{"formula": "tetragonal CsAlF4", "sg": "P4/mmm", "xc": "BEEF-vdW", "remark": "without LO-TO splitting", "highest-frequency Γ mode without LO–TO splitting [cm-1]": 660}
{"formula": "zircon-type LuPO4", "sg": "I41/amd", "case": "+1.5% uniaxial strain along [001]", "experiment": "unstrained LuPO4 (I41/amd): highest zone-centre phonon = 1069 cm⁻¹ (single crystal, polarized micro-Raman at room temperature)", "xc": "r²SCAN", "remark": "without LO-TO splitting", "highest-frequency Γ mode without LO–TO splitting [cm-1]": 1060}